Lattice constant a: calculated and measured

Sr3CdPtO6 (R-3c)
- calculated, GGA-PBEsol: 9.551 Å
- calculated, GGA-PBE: 9.729 Å
- experiment: 9.641 Å (293 K, diffraction)

DySe (Fm-3m)
- calculated, GGA-PBEsol: 5.759 Å
- experiment: 5.69 Å (NaCl type, 298 K)

Nb3SBr7 (P3m1)
- calculated, r2SCAN+D3(BJ): 7.115 Å
- experiment: 7.101 Å (single crystal, single-crystal X-ray diffraction)

NiAs-type TiSe
- calculated, GGA-PBE: 3.416 Å
- calculated, r²SCAN: 3.427 Å
- experiment: 3.566 Å (hexagonal)

Sr2NI (R-3m)
- calculated, HSE: 4.002 Å
- calculated, GGA-PBEsol: 3.964 Å
- calculated, GGA-PBE: 4.031 Å
- experiment: 4.005 Å (150 K, diffraction)
- experiment: 4.01 Å (powder diffraction)

KCuSe (P63/mmc)
- calculated, r²SCAN: 4.157 Å
- calculated, HSE: 4.199 Å
- experiment: 4.18 Å

alpha-InI3O9
- calculated, GGA-PBEsol: 9.536 Å
- calculated, GGA-PBE: 9.67 Å
- experiment: 9.541 Å (293 K, diffraction)

NaPd3O4 (Pm-3n)
- calculated, r²SCAN: 5.672 Å
- calculated, GGA-PBE: 5.728 Å
- experiment: 5.648 Å (cubic NaPt3O4 type, powder, diffraction)

Cu3Ge (P63/mmc)
- calculated, r²SCAN: 5.237 Å
- experiment: 4.169 Å (D0_18, phase stable above 636 C)

NiAs-type NiPo
- calculated, r²SCAN: 4.165 Å
- experiment: 3.95 Å (NiAs type, 298 K)
- experiment: 3.973 Å (NiAs type)

Li2ReO3 (R-3c)
- calculated, r²SCAN: 4.986 Å
- experiment: 4.971 Å (neutron powder diffraction)

Y2Ni7 (R-3m)
- calculated, r²SCAN: 4.897 Å
- experiment: 4.949 Å (Gd2Co7 type, powder)
- experiment: 4.947 Å (Gd2Co7 type)
- experiment: 4.938 Å (3-layer polytype, polycrystal, powder XRD)
- experiment: 4.952 Å (rhombohedral Gd2Co7 type, hexagonal setting, powder XRD)